DFT results

- CdTe (R-3m): PET-OMat-S+D3(BJ) (machine-learned potential) mean atomic volume 31 Å³ per atom [experiment: CdTe (F-43m): volume = 34.01 Å³/atom (diffraction)]
- L10 FeNi (P4/mmm), at 4 GPa: r2SCAN mean atomic volume 11 Å³ per atom [experiment: FeNi (P4/mmm) at ambient pressure: volume = 11.49 Å³/atom (diffraction)]
- trigonal Sn2WS4Se2 (P3m1, No. 156): rev-vdW-DF2 mean atomic volume 22 Å³ per atom
- cubic Nb15Ti (Pm-3m, No. 221): HISS mean atomic volume 18 Å³ per atom
- rhombohedral GaCaSbS (R3m, No. 160): PET-OMat-S (machine-learned potential) mean atomic volume 31 Å³ per atom
- cubic AlNi2Ti (Fm-3m, No. 225), -1.6% biaxial strain in the (001) plane: r2SCAN mean atomic volume 12 Å³ per atom
- rhombohedral HfGa2BaO6 (R-3, No. 148): LDA mean atomic volume 15 Å³ per atom
- rhombohedral Mg2SrSb2O8 (R-3, No. 148): HSE06 mean atomic volume 14 Å³ per atom
- HfFe4Pt (F-43m), spins parallel: WC mean atomic volume 13 Å³ per atom
- orthorhombic NiRuMoW (Pmm2, No. 25), +1.6% uniaxial strain along [010]: r2SCAN mean atomic volume 14 Å³ per atom
- monoclinic Mn2CrBr6 (C2/m, No. 12): r2SCAN+rVV10 mean atomic volume 27 Å³ per atom
- ilmenite-type VCuO3 (R-3, No. 148): PBEsol mean atomic volume 10 Å³ per atom